We ran r2SCAN+rVV10 shifted to the HSE06 gap on K3LiCe2S6 (space group C2/m) and found that its index of refraction at 589 nm for light polarized perpendicular to the ab-plane is 2.29, its n (E ∥ b, λ = 589 nm) is 2.62 and its refractive index along the a axis at 589 nm is 2.63. When NaCuCrS3 (space group P21/m) is calculated with r²SCAN, the enthalpy of formation is -0.87 eV/atom. When Zr5C3N2 (space group R-3m) is calculated with r²SCAN, the modulus of rigidity is 181 GPa, the elastic modulus is 435 GPa, the Poisson's ratio σ is 0.20, the density is 6.81 g/cm³, the bulk modulus is 243 GPa and the universal elastic anisotropy (AU) is 0.01. When Tutton salt Tl2Ni(SO4)2·6H2O is calculated with r2SCAN+U, the H 1s electron count per atom (filled states) is 0.4, the normalized first moment of the occupied H 1s projected density of states about the VBM is -7.13 eV, the S 3p electron count per atom (filled states) is 1.2, the normalized first moment of the occupied S 3p projected density of states about the VBM is -5.91 eV, the O 2p electron count per atom (filled states) is 5.0 and the normalized first moment of the occupied O 2p projected density of states about the VBM is -3.32 eV. We ran r²SCAN on Cs6PbF8 (space group R-3) and found that its effective mass of electrons in the (001) plane is 1.1 m₀ and its electron effective mass along [001] is 3.2 m₀. We ran r2SCAN shifted to the HSE06 gap on CmCoH6 (space group R-3m) and found that its theoretical optical absorption onset relative to Eg is 1.09 eV, its absorption threshold for vertical transitions at α = 10 μm⁻¹ is 2.94 eV, its coefficient of direct absorption for 589 nm light is 0.00 per μm and its ideal solar conversion efficiency of a 0.5 micron thick PV cell without phonon-assisted absorption is 3.4 %. We ran r²SCAN on Ba5TaN4F2 (space group Amm2) and found that its bulk modulus divided by modulus of rigidity is 2.66, its speed of longitudinal sound waves is 3.85 km s⁻¹, its sound velocity vT (shear mode) is 1.93 km s⁻¹, its average elastic wave velocity vm is 2.16 km s⁻¹, its Debye temperature (ΘD) is 230 K and its minimum phonon thermal conductivity is 0.55 W m⁻¹ K⁻¹. We ran r²SCAN on Ru2RhPt (space group P4mm) and found that its plasma frequency is 8.07 eV, its RMS Fermi velocity is 5.72 ×10⁵ m/s, its ρ0λ product is 4.69 ×10⁻¹⁶ Ω m², its lowest plasma frequency ωp is 6.79 eV, its largest intraband plasma frequency is 8.65 eV and its resistivity–mean free path product along the best axis is 4.02 ×10⁻¹⁶ Ω m². Experiment gives TlBiP2Se6 (P21/c) a band gap of 1.23 eV (powder, 295 K, diffuse reflectance) and a band gap of 1.27 eV (powder, 295 K, diffuse reflectance). When TlBiP2Se6 (space group P21/c) is calculated with r2SCAN+rVV10, the theoretical lowest direct bandgap is 1.53 eV and the theoretical band gap including spin-orbit coupling is 1.11 eV. When Cu4O(AsO4)2 (space group Pnma) is calculated with r2SCAN shifted to the HSE06 gap, the refractive index along the a axis at 589 nm is 2.11, the n (E ∥ b, λ = 589 nm) is 2.02 and the refractive index at 589 nm for light polarized along c is 1.93. We ran HSE06 on Sc6GeC2S3 (space group C2/m) and found that its theoretical energy band gap is 0.00 eV. When BaCe2FeS5 (space group I4/mcm) is calculated with r²SCAN, the local magnetic moment on Ce is 1.00 μ_B and the local magnetic moment on Fe is 3.20 μ_B. When KGdNiO3 (space group Cmcm) is calculated with r2SCAN+U, the hull distance is 192 meV per atom and the density is 5.07 g/cm³. When Pb3Zn3V2PoO14 (space group P321) is calculated with r²SCAN, the theoretical smallest same-k valence-to-conduction gap with SOC is 2.46 eV. We ran r²SCAN on Li3YBi2S6 (space group C2/m) and found that its EFG Vzz (Y) is -0.26 ×10²¹ V/m², its asymmetry parameter of the electric field gradient at Y is 0.20, its EFG Vzz (Bi) is 1.68 ×10²¹ V/m², its asymmetry parameter of the electric field gradient at Bi is 0.41, its unsigned quadrupole coupling constant (QCC) of Bi is 17.1 MHz and its highest ν_NQR(Bi) is 2.81 MHz. When Ba4Bi2P (space group C2/m) is calculated with r2SCAN+rVV10, the modulus of rigidity is 16.7 GPa, the elastic modulus is 41.7 GPa, the Poisson's ratio σ is 0.24, the density is 5.91 g/cm³, the bulk modulus is 24.8 GPa and the universal elastic anisotropy (AU) is 1.1. When AgBiSe2 (space group R-3m) is calculated with r2SCAN+rVV10, the mean Ag Bader volume is 34.4 Å3, the mean Bi Bader volume is 23.6 Å3 and the mean Se Bader volume is 34.1 Å3. We ran r²SCAN on ScCoNi2C (space group P4/mmm) and found that its NN Co–C separation is 1.91 angstrom, its NN Ni–C separation is 1.93 angstrom and its NN Sc–Ni separation is 2.71 angstrom. When RbBrO4 (space group Pnma) is calculated with r2SCAN shifted to the HSE06 gap, the absorption threshold for vertical transitions at α = 1 μm⁻¹ is 6.36 eV, the theoretical optical absorption onset relative to Eg is 0.64 eV, the absorption threshold for vertical transitions at α = 10 μm⁻¹ is 6.86 eV, the coefficient of direct absorption for 589 nm light is 0.00 per μm and the ideal solar conversion efficiency of a 0.5 micron thick PV cell without phonon-assisted absorption is 0.0 %. We ran r²SCAN on K3CuMg2F9 (space group C2/m) and found that its NN Cu–F separation is 1.90 angstrom, its NN Mg–F separation is 1.96 angstrom and its NN K–F separation is 2.77 angstrom. We ran r2SCAN+U on Rb2MoF7 (space group Pmn21) and found that its Rb 4p electron count per atom (filled states) is 6.0, its normalized first moment of the occupied Rb 4p projected density of states about the VBM is -8.79 eV, its Mo 4d electron count per atom (filled states) is 3.1, its normalized first moment of the occupied Mo 4d projected density of states about the VBM is -5.28 eV, its F 2p electron count per atom (filled states) is 5.6 and its normalized first moment of the occupied F 2p projected density of states about the VBM is -3.93 eV. We ran r²SCAN on MgAg2Zn2 (space group P4/mbm) and found that its absorptive part of the interband relative permittivity at 3 eV is 8.3 and its absorptive part of the interband relative permittivity at 5 eV is 1.4. When Ta2Ni2Pt (space group P4/mbm) is calculated with r²SCAN, the abs. cross section per particle volume (small sphere in water, 400–700 nm) is 8.6 μm²/μm³ and the abs. cross section per particle volume (small sphere in water, 700–1350 nm) is 4.8 μm²/μm³. We ran r2SCAN+rVV10 on K2Sc2Bi2O (space group I4/mmm) and found that its cell volume per atom is 26.5 Å³ per atom. When La2AgSbS5 (space group Cmc21) is calculated with r²SCAN, the EFG Vzz (Ag) is 6.51 ×10²¹ V/m², the asymmetry parameter of the electric field gradient at Ag is 0.57, the EFG Vzz (Sb) is -3.13 ×10²¹ V/m², the asymmetry parameter of the electric field gradient at Sb is 0.53, the unsigned quadrupole coupling constant (QCC) of Sb is 41.1 MHz and the highest ν_NQR(Sb) is 11.7 MHz. When Ca4RhZn (space group C2/c) is calculated with r²SCAN, the L* value is 82, the colour parameter a* is 0.00, the b* is 8 and the chroma (C*ab) is 8. When C20H14CuN10O14S4 (space group P-1) is calculated with r2SCAN+rVV10, the density of states effective mass for electrons is 6.7 m₀, the effective density of states for electrons at T = 300 K is 4.4e+20 cm^-3, the energy offset of the next same-spin conduction band is 0.11 eV, the separation between the spin-up and spin-down conduction band minima is 0.16 eV, the effective mass of holes is 9.6 m₀ and the hole DOS effective mass is 8.0 m₀. When Ba3NiRu2O9 (space group P-3m1) is calculated with r2SCAN+U, the net spin moment is 0.00 μ_B/atom. When Ba2Pd4Ga3Sn (space group P-4m2) is calculated with r²SCAN, the Re εr at 633 nm wavelength is -12 and the absorptive part ε2 of the complex permittivity for 633 nm light is 13. We ran r²SCAN on Ra3Hf2O7 (space group I4/mmm) and found that its cell volume per atom is 16.6 Å³ per atom. When Rh2AgZn9 (space group P4/mmm) is calculated with r²SCAN, the Re εr at 633 nm wavelength is -10 and the absorptive part ε2 of the complex permittivity for 633 nm light is 13. We ran r²SCAN on YZrGa (space group I4/mmm) and found that its mean atoms-in-molecules (AIM) charge on Y is 1.55 e, its mean atoms-in-molecules (AIM) charge on Zr is 0.54 e and its mean atoms-in-molecules (AIM) charge on Ga is -2.09 e.